CsCl-type PtAl / HSE / ΔE_f: -1.10 eV per atom [measured: PtAl (P213): formation enthalpy = -199.9 kJ/mol (quoted from the de Boer and Pretorius compilations)]
Sc3BiS2 (Immm) / GGA-PBEsol / ΔE_f: -1.46 eV per atom
LaPt4 (I4/mmm) / HSE / ΔE_f: -0.59 eV per atom
MnVFeSi (I-4m2), 3 + 3 superlattice / rMS-RPBEl (remark: doubtful: it includes the strain energy of another functional's geometry) / ΔE_f: -0.27 eV per atom
Fe3Ni (C2/m) / GGA-PBEsol / ΔE_f: 0.07 eV per atom
Fe2In (P-3m1) / PET-OMat-S (machine-learned potential) / ΔE_f: 0.20 eV per atom
ordered RuSi0.5Ge0.5 (P-3m1), 3 + 3 superlattice / GGA-PBEsol / ΔE_f: -0.49 eV per atom
TaTiSi (P4/nbm), 2 + 2 superlattice / HSE / ΔE_f: -0.73 eV per atom
AuRhS2 (P2/c) / r²SCAN (remark: doubtful: it includes the strain energy of another functional's geometry) / ΔE_f: -0.43 eV per atom
Li2TaNbO4 (P-6m2), 1 + 1 superlattice / GGA-PBEsol / ΔE_f: -2.51 eV per atom
ZrTiSi (P4/nmm), 1 + 1 superlattice / PET-MAD-S 1.6 (machine-learned potential) / ΔE_f: -0.48 eV per atom
K6OSe2 (P-3m1) / MACE-MPA-0 (machine-learned potential) / ΔE_f: -1.07 eV per atom
YSe2 (Immm) / WC (remark: doubtful: it includes the strain energy of another functional's geometry) / ΔE_f: -1.67 eV per atom
zircon-type ScVO4 (I4_1/amd) / r²SCAN / ΔE_f: -3.17 eV per atom
Rh2BiSbS2 (P2_1), 2 + 2 superlattice / rSCAN (remark: doubtful: it includes the strain energy of another functional's geometry) / ΔE_f: -0.57 eV per atom
ordered Si0.5Ge0.5S2 (Pc), 2 + 2 superlattice / PET-OMat-S (machine-learned potential) / ΔE_f: -0.48 eV per atom